Simulation summary

According to EAM (force field), AuCu₅ (Pmmn) (+1.5% [001] uniaxial strain) has a volume of 12.6 Å³ per atom.
According to mBEEF, Li₂SiSeO₆ (R3) has a volume of 9.1 Å³ per atom.
According to SevenNet-0 (machine-learned potential), Ni₅Cu (P6̄m2) has a volume of 10.9 Å³ per atom.
At the PET-OMAD-S (machine-learned potential) level, A15 V₃Co shows a volume of 12.1 Å³ per atom.
At the optB88-vdW level, AuLi₂ (Immm) (remark: doubtful: it relaxed to a cell whose proportions differ from the given one's by over 8%) shows a volume of 15.2 Å³ per atom.
According to MACE-MPA-0 (machine-learned potential), La2Sb (I4/mmm) has a volume of 32.9 Å³ per atom. In experiments on it, the volume is 32.32 Å³/atom (diffraction).
At the PET-MAD-S 1.6 (machine-learned potential) level, HfTa₂AlC₄ (P1) (ordering with P1 symmetry, 58% of pairs unlike) shows a volume of 11.1 Å³ per atom.
According to HSE06, Ru₃Ge (P6₃/mmc) has a volume of 13.5 Å³ per atom.
At the LDA level, 1T-PtS₂ (P3̄m1) (remark: doubtful: it relaxed to a cell whose proportions differ from the given one's by over 8%) shows a volume of 16.5 Å³ per atom. Experiment gives it a volume of 18.26 Å³/atom (diffraction).
According to CHGNet 0.3.0 (machine-learned potential), wurtzite-derived ZnSiN₂ has a volume of 10.6 Å³ per atom.
According to HSE06, rocksaline MgMoN₂ has a volume of 9.5 Å³ per atom. In the lab, it shows a volume of 9.68 Å³/atom (298 K, diffraction).
According to PBEsol, Th3P4-type La₃Te₄ has a volume of 30.9 Å³ per atom. In the lab, La3Te4 (I-43d) shows a volume of 31.79 Å³/atom (diffraction).
At the HISS level, LaNi (Cmcm) (remark: doubtful: it relaxed to a cell whose proportions differ from the given one's by over 8%) shows a volume of 23.0 Å³ per atom.
At the r2SCAN+D3(BJ) level, C₄H₁₀ (P2₁/c) ((001)-plane biaxial strain: -2.4%) (remark: doubtful: two programs disagree under rVV10) shows a volume of 7.2 Å³ per atom.
According to rVV10, C₁₆H₄Cl₄P₄ (P1̄) (at 1.5 GPa) has a volume of 13.4 Å³ per atom.
According to EAM (force field), Ag₅Al₄ (P1̄) (+0.75% [001] uniaxial strain) has a volume of 16.9 Å³ per atom.